{"formula": "Ga4SbAsBi2", "sg": "I-4", "xc": "DFT (r2SCAN)", "unit cell dimension a [Å]": 6.129, "unit-cell edge length c [Å]": 12.20, "density [g cm⁻³]": 6.473, "avg. NN distance rNN [Å]": 2.572}
{"formula": "AuIn4AlTe8", "sg": "P-42m", "xc": "optB88-vdW", "E_form [eV per atom]": -0.3}
{"formula": "GdIr2Si2", "sg": "I4/mmm", "case": "-2% equibiaxial strain in (001)", "xc": "rev-vdW-DF2+U+SOC", "magnetization M [μB per atom]": 0.0}
{"formula": "YScTe", "sg": "P4/nmm", "xc": "DFT (r2SCAN)", "unit cell dimension a [Å]": 4.245, "unit-cell edge length c [Å]": 8.355, "density [g cm⁻³]": 5.769, "avg. NN distance rNN [Å]": 3.051}
{"formula": "GaAl2N3", "sg": "I-4m2", "case": "external pressure of 6 GPa", "xc": "RS-DDH", "computed E_gap [eV]": 4.9, "lab value": "GaAl2N3 (alloy, P63mc): band gap = 4.87 eV (film, optical transmittance and reflectance)"}
{"formula": "B2Al3P3Sb2", "sg": "R3m", "xc": "r2SCAN+rVV10+SOC", "electronic density of states near the Fermi level (within about 0.2 eV) [states/eV per atom]": 0.111}
{"formula": "MgHgTe2", "sg": "I-42d", "xc": "DFT (r2SCAN)", "conduction-band effective mass [m_e]": 0.12}
{"formula": "Fe2RuGa3", "sg": "P4/mmm", "xc": "HSEsol", "remark": "doubtful: it relaxed to a cell whose proportions differ from the given one's by over 8%", "computed E_gap [eV]": 0.0}